First-principles data

1. Zn₅MgSe₆ (space group P3m1, trigonal): evGW@r2SCAN calculated minimum direct band gap 3.143 eV
2. Al₄GaP₅ (space group I-4, tetragonal), biaxial ε∥ = +1%, (110) plane: r2SCAN+D3(BJ) calculated minimum direct band gap 2.297 eV
3. Cd₂Pb₄Se₅Te (space group P-3m1, trigonal), biaxial ε∥ = -0.75%, (0001) plane: LDA calculated minimum direct band gap 0.361 eV
4. InSc₂YN₄ (space group I4/mmm, tetragonal), [110] axis strained by +2%, remaining dimensions unchanged: DD-RSH-CAM calculated minimum direct band gap 1.814 eV
5. MgHg2Cd2S5 (space group Imm2): HSE06 calculated minimum direct band gap 1.532 eV
6. AlIn₂NAs₂ (space group I-4m2, tetragonal), biaxial ε∥ = +0.5%, (001) plane: HSE06 calculated minimum direct band gap 0.152 eV
7. PdSrH₄ (space group Immm, orthorhombic), [001], [100] shear strain component = +1.5%: HSE06 calculated minimum direct band gap 3.290 eV, strain energy 0.070 meV/atom, tangential stress 0.121 GPa
8. SrCO₃ (space group C2/m, monoclinic): DD-r2SCANH calculated minimum direct band gap 8.306 eV
9. C₆H₄ClNO₂ (space group P1, triclinic): HSE06+D3(BJ) calculated minimum direct band gap 4.633 eV
10. B₃AlN₄ (space group Cm, monoclinic): HSE06 calculated minimum direct band gap 2.874 eV
11. ScZnAsO (space group R-3m): r²SCAN calculated minimum direct band gap 0.866 eV
12. Zn₄BeS₄Se (space group R3m, rhombohedral): DD-RSH-CAM calculated minimum direct band gap 3.600 eV
13. ZnHg₃CdS₅ (space group R3m, rhombohedral): HSE12s+SOC calculated minimum direct band gap 1.006 eV
14. Ag₂MgSiS₄ (space group I-42m, tetragonal), under 2 GPa: HSE06 calculated minimum direct band gap 2.856 eV
15. Ga4TeSeS2 (space group Cm), +2% biaxial strain in the (100) plane, other dimensions held: HSE06+D3(BJ) calculated minimum direct band gap 1.316 eV, strain energy 7.405 meV/atom, average in-plane stress (σxx + σyy)/2 (tensile > 0) 2.377 GPa
16. SnAlTe₃ (space group P-31m, trigonal): DD-r2SCANH calculated minimum direct band gap 1.436 eV
17. Zn₃Mg₂Se₄Te (space group Imm2, orthorhombic): HSE06 calculated minimum direct band gap 2.321 eV
18. In₂ZnS₂Se₂ (space group P1, triclinic): SCAN0 calculated minimum direct band gap 3.056 eV
19. ZnMg₄O₅ (space group I4/mmm, tetragonal): PBEsol+U calculated minimum direct band gap 3.707 eV
20. GaKO₂ (space group I-42d, tetragonal): DD-r2SCANH calculated minimum direct band gap 6.512 eV
21. rock-salt NaBr (space group Fm-3m, cubic), [110], [001] shear strain component = +3.38%: WC calculated minimum direct band gap 3.975 eV [measured: unstrained NaBr (Fm-3m): band gap 7.7 eV (single crystal)]
22. Zn₂CdMgBa₂Se₆ (space group C2/m, monoclinic), (010) in-plane biaxial strain of +1.6%, no out-of-plane cell relaxation: r²SCAN calculated minimum direct band gap 2.458 eV
23. Y₂S₃ (space group Fddd, orthorhombic): r²SCAN calculated minimum direct band gap 2.252 eV [measured: Y2S3 (monoclinic, P21/m): band gap 2.58 eV]
24. Cd3Sn2Se4Te (space group R3m), on the lattice of Pb3Sn2Se4Te: HSE06 calculated minimum direct band gap 0.901 eV
25. GaIn₃As₄ (space group P-4m2, tetragonal), (110) in-plane biaxial strain of +1.5%, no out-of-plane cell relaxation: HSE06 calculated minimum direct band gap 0.319 eV [measured: unstrained In0.75Ga0.25As (alloy, F-43m): band gap 0.57 eV (12 K, band-to-band photoluminescence peak)]
26. chalcopyrite MgSiN₂: PBEsol0 calculated minimum direct band gap 5.585 eV [measured: MgSiN2 (Pna21): smallest direct gap 6.35 eV (film, optical transmittance)]
27. Zn₃HgMg₂S₆ (space group P3m1, trigonal): r2SCAN+rVV10 calculated minimum direct band gap 1.444 eV
28. SnCd₂Cs₂Te₄ (space group C2/m, monoclinic): r²SCAN calculated minimum direct band gap 1.468 eV
29. AlGaB₂N₄ (space group Pm, monoclinic): HSE06 calculated minimum direct band gap 5.564 eV, hole conductivity effective mass (directional harmonic mean) 0.744 m₀
30. Sr5SSe4 (space group I4/mmm), at 2 GPa: r²SCAN calculated minimum direct band gap 2.642 eV
31. ilmenite CdSnO3 (space group R-3), -0.75% uniaxial strain along [11-20]: evGW0@r2SCAN calculated minimum direct band gap 2.795 eV [measured: unstrained CdSnO3 (ilmenite, R-3): band gap 3.07 eV]
32. CaH4Se2Br2 (space group C2/m): HSE06 calculated minimum direct band gap 4.367 eV